Crystal; Space group; System; Method; Remark; Result; expt.
Sc2W2BC2; P1; +1.6% biaxial strain in the (001) plane; r2SCAN; -; "average DOS within approximately ±0.4 eV of the Fermi level 0.412 states/eV per atom; total energy per atom referenced to zero strain 8.364 meV/atom; avg. in-plane stress (+ = tension) 6.101 GPa"; -
wolframite-type magnesium wolframate; No. 13; -1.5% uniaxial strain along [010]; PBEsol; -; volume 10.9 Å^3/atom; unstrained MgWO4 (P2/c): volume 10.98 Å³/atom (diffraction)
Zn3Hg2S4Te; No. 44; +0.8% biaxial strain in the (001) plane; r2SCAN; -; "a-axis lattice constant 4.062 Å; b 4.101 Å; cell length c 28.55 Å; ρ 5.959 g/cm3; average distance from each atom to its closest neighbor 2.435 Å; smallest first-neighbour distance of tellurium 2.599 Å"; -
Hf5Ga2N3; R-3m; -; r2SCAN; -; volume 14.5 Å^3/atom; -
U3Sb4; No. 220; +2.4% biaxial strain in the (111) plane; PET-OMat-S+D3(BJ) (machine-learned potential); -; volume 26.3 Å^3/atom; unstrained U3Sb4 (I-43d): volume 26.87 Å³/atom (diffraction)
ZnSe; P42/mnm; -1.5% biaxial strain in the (100) plane; DD-RSH-CAM; -; calculated minimum direct energy gap 3.009 eV; unstrained ZnSe (F-43m): band gap 2.69 eV (bulk, UV-Vis absorption)
MgSn2HgSe4; Imma; Imma order with 62% unlike pairs; rMS-RPBEl; doubtful: it includes the strain energy of another functional's geometry; formation energy -0.43 eV atom⁻¹; -
cubic antiperovskite Ca3GeO; No. 221; at 2 GPa; r2SCAN; -; median optical excitation energy 2.327 eV; -
CsGeTaS5; No. 2; at 2 GPa; PBEsol; -; volume 23.4 Å^3/atom; -
CoAgAl2; No. 225; at 2.5 GPa; PBEsol; -; volume 13.3 Å^3/atom; -
anatase-type SnO2; I41/amd; -; MS-B86bl; -; formation energy -1.49 eV atom⁻¹; SnO2 (P42/mnm): formation enthalpy -577.6 kJ/mol (298 K)
Hf3VMoC5; No. 8; on the lattice of Ti3VMoC5; HSE06; -; average DOS within approximately ±0.2 eV of the Fermi level 0.196 states/eV per atom; -